Computed values

r2SCAN+rVV10 predicts that a HfSnSe3(001) slab (space group No. 62) has a specific surface energy of 0.2 J/m2.
r2SCAN+rVV10 gives the (211) surface of SnGe9 (space group I-4) (remark: may be polar) a specific surface energy of 1.2 J/m2.
the study of a defect (r2SCAN+rVV10, along one configuration coordinate) gives lithium substituting for magnesium in Mg3RuI8 (space group No. 186) a RT width of the acceptor PL band of 0.19 eV.
r2SCAN meta-GGA predicts that Ti5Al11 (space group No. 12) has a total magnetic moment per atom of 0.0 μB per atom.
r2SCAN meta-GGA gives Mg2PtGa (space group No. 225) a volume of 17 A^3/atom.
r2SCAN meta-GGA gives Pb12O17 (space group No. 10) a D_calc of 8.96 g/cm³ and an atomization energy per atom of 3.95 eV atom⁻¹.
DD-RSH-CAM with spin-orbit coupling predicts that ordered BeSn0.5Si0.5As2 (space group No. 82) has a calculated bandgap difference (lowest direct − fundamental, DD-RSH-CAM) of 0.34 eV.
r2SCANh predicts that Ag2WSe4 (space group No. 121) has a volume of 28 A^3/atom.
r2SCAN meta-GGA predicts that a ZrAgH(102) slab (space group No. 129) has a specific surface energy of 1.4 J/m2.
r2SCAN meta-GGA gives Mg2S2Cl3 (space group C2) a volume of 26 A^3/atom.
r2SCAN+U predicts that CaMnHfO4 (space group No. 26) has a heat of formation of -3.2 eV atom⁻¹.
r2SCAN meta-GGA predicts that Zr3TlP2S2 (space group No. 166) has a D_calc of 5.88 g/cm³, a decomposition energy ΔE_d (compound minus competing phases) of 33 meV/atom, an atomization energy per atom of 5.42 eV atom⁻¹ and an electronic DOS g(E_F) of 0.53 per eV per atom.
r2SCAN+rVV10 gives CsAgSiTe3 (space group C2/m) a D_calc of 4.78 g/cm³ and an atomization energy per atom of 3.16 eV atom⁻¹.
r2SCAN+rVV10 predicts that KY2SbTe2 (space group P-3m1) has a volume of 33 A^3/atom.
r2SCAN+U gives Ti11RuO24 (space group No. 21) an incompressibility of 193 GPa.
Experiment gives Fe3Al2Si3 (P-1) a shear modulus of 102 GPa (polycrystal, 98% dense, ultrasonic sound velocities) and a Young's modulus of 249 GPa (polycrystal, 98% dense, ultrasonic sound velocities). r2SCAN meta-GGA gives Fe3Al2Si3 (space group No. 2) a shear elastic modulus of 132 GPa and a Young's modulus of 322 GPa.